DFT-PBE gives Nb6RhSn [F4132] a net magnetic moment of 0.00 μB per atom.
DFT-PBE predicts that ThPd2Al3 [P6/mmm] (no spin) has a density of 7.92 g/cm³, a cohesive energy of 4.85 eV/atom and a states at Fermi level of 0.35 per eV per atom.
derived from a Pourbaix diagram (r2SCAN+rVV10, with tabulated energies of ions and oxides) predicts that hübnerite (manganese tungstate) has a largest driving force per Mn atom to decompose in water at pH 0 from 1.23 to 1.8 V of 2.01 eV.
r2SCAN+rVV10 gives TlAgAsTe2 [P21/c] a bulk modulus of 27 GPa.
r2SCAN+rVV10 predicts that TlCuF3 [I4/mcm] has a net magnetic moment of 0.00 μB per atom.
DFT-r2SCAN gives GaNbO4 (gallium niobate) [P-421m] a formation energy of -2.52 eV per atom.
DFT-r2SCAN gives NiRh [P-6m2] a volume of 12.5 Å³ per atom.
r2SCAN+rVV10 gives NO3Br (bromine nitrate) [P212121] a net magnetic moment of 0.00 μB per atom.